Zr2SSeTe2 (No. 156), in the Mo2SSeTe2 lattice | r2SCAN+D3(BJ) (remark: without LO-TO splitting) | highest Γ-point phonon frequency 384 1/cm
CsK2F3 (No. 164) | DFT-HSE06 (remark: without LO-TO splitting) | highest Γ-point phonon frequency 269 1/cm
hexagonal Gd2O3 (P-3m1) | HISS (remark: without LO-TO splitting) | highest Γ-point phonon frequency 494 1/cm; vs measured: Gd2O3 (Ia-3): highest zone-centre phonon = 569 cm⁻¹ (powder, Raman)
RbPbTlBr6 (P312), +1.5% biaxial strain in the (11-20) plane | DFT-PBEsol (remark: without LO-TO splitting) | highest Γ-point phonon frequency 146 1/cm
wurtzite SiGe (No. 186), applied [11-20]–[0001] shear of +3.6% | DFT-HSE06 (remark: without LO-TO splitting) | highest Γ-point phonon frequency 420 1/cm; vs measured: Si0.5Ge0.5 (diamond-type random alloy, Fd-3m): highest zone-centre phonon = 490 cm⁻¹ (film, 300 K, Raman scattering)
MoPt2 (No. 71) | BEEF-vdW (remark: without LO-TO splitting) | highest Γ-point phonon frequency 172 1/cm
TiAg (No. 51), (010) biaxial strain, ε = +1.2% | DFT-HSE06 (remark: without LO-TO splitting) | highest Γ-point phonon frequency 207 1/cm
anatase TiO2 (I41/amd) | rVV10 (remark: without LO-TO splitting) | highest Γ-point phonon frequency 605 1/cm; vs measured: highest zone-centre phonon = 639 cm⁻¹ (anatase, powder, Raman)
InGaTe2 (No. 140), uniaxial strain ∥ [100]: -1.5% | DFT (LDA) (remark: without LO-TO splitting) | highest Γ-point phonon frequency 223 1/cm
Cd4HgSSe4 (No. 160) | DFT-PBEsol (remark: without LO-TO splitting) | highest Γ-point phonon frequency 270 1/cm
SrCuO6I (No. 149) | DFT-HSE06 (remark: without LO-TO splitting) | highest Γ-point phonon frequency 735 1/cm
YRuZn (P-6m2) | DFT-PBEsol (remark: without LO-TO splitting) | highest Γ-point phonon frequency 239 1/cm
YIrPO (No. 129) | DFT-PBEsol (remark: without LO-TO splitting) | highest Γ-point phonon frequency 502 1/cm
SnPbGe2Si8 (No. 1), (010) biaxial strain, ε = +1.2% | PET-OMat-S (machine-learned potential) (remark: without LO-TO splitting) | highest Γ-point phonon frequency 474 1/cm
WNi2 (No. 71) | DFT-HSE06 (remark: without LO-TO splitting) | highest Γ-point phonon frequency 273 1/cm
3R-MoSSe, P = 2 GPa | rev-vdW-DF2 (remark: without LO-TO splitting) | highest Γ-point phonon frequency 432 1/cm; vs measured: MoSSe (P3m1): highest zone-centre phonon = 442 cm⁻¹ (film, 1 layer, 10 K, Raman)
Pt2SSe (No. 115) | PET-OMAD-S (machine-learned potential) (remark: without LO-TO splitting) | highest Γ-point phonon frequency 418 1/cm
Ba2AsCl (No. 123) | DFT-PBEsol (remark: without LO-TO splitting) | highest Γ-point phonon frequency 152 1/cm
Nb2W5 (No. 166), under biaxial strain of +1% in the (0001) plane, other dimensions fixed | DFT-r2SCAN (remark: without LO-TO splitting) | highest Γ-point phonon frequency 238 1/cm
VCu (P4/mmm), on the lattice of VPt | PET-OMat-S (machine-learned potential) (remark: without LO-TO splitting) | highest Γ-point phonon frequency 214 1/cm
NbIr3 (P63/mmc) | DFT-r2SCAN (remark: without LO-TO splitting) | highest Γ-point phonon frequency 216 1/cm
Ta2NbAsP2 (Amm2) | PET-MAD-S 1.6 (machine-learned potential) (remark: without LO-TO splitting) | highest Γ-point phonon frequency 375 1/cm
Y4GaSi3 (Cm) | DFT-PBEsol (remark: without LO-TO splitting) | highest Γ-point phonon frequency 337 1/cm
GaScIn2N4 (No. 65) | DFT-r2SCAN (remark: without LO-TO splitting) | highest Γ-point phonon frequency 644 1/cm
B-type scandium oxide (No. 12), uniaxial strain ∥ [001]: -0.75% | DFT-r2SCAN (remark: without LO-TO splitting) | highest Γ-point phonon frequency 692 1/cm; vs measured: unstrained Sc2O3 (Ia-3): highest zone-centre phonon = 669 cm⁻¹ (powder, Raman)
CoB (Cmcm), +1.12% shear strain between [010] and [100] | MACE-MPA-0 (machine-learned potential) (remark: without LO-TO splitting) | highest Γ-point phonon frequency 670 1/cm
B4N2PAs (No. 156), P = 6 GPa | DFT-HSE06 (remark: without LO-TO splitting) | highest Γ-point phonon frequency 1082 1/cm
In2GaAl2N5 (No. 160) | SevenNet-0 (machine-learned potential) (remark: without LO-TO splitting) | highest Γ-point phonon frequency 735 1/cm
Rh2GaB2 (I4/mmm) | DFT-HSE06 (remark: without LO-TO splitting) | highest Γ-point phonon frequency 594 1/cm
KSr2Ca3 (No. 123) | PET-MAD-S 1.6 (machine-learned potential) (remark: without LO-TO splitting) | highest Γ-point phonon frequency 137 1/cm
monoclinic nitrogen dioxide, P = 4 GPa | rVV10 (remark: without LO-TO splitting) | highest Γ-point phonon frequency 1697 1/cm; vs measured: NO2 (Im-3) at ambient pressure: highest zone-centre phonon = 1724 cm⁻¹ (Raman)
In2Ga2As3Sb (No. 156) | GFN1-xTB (tight binding) (remark: without LO-TO splitting) | highest Γ-point phonon frequency 247 1/cm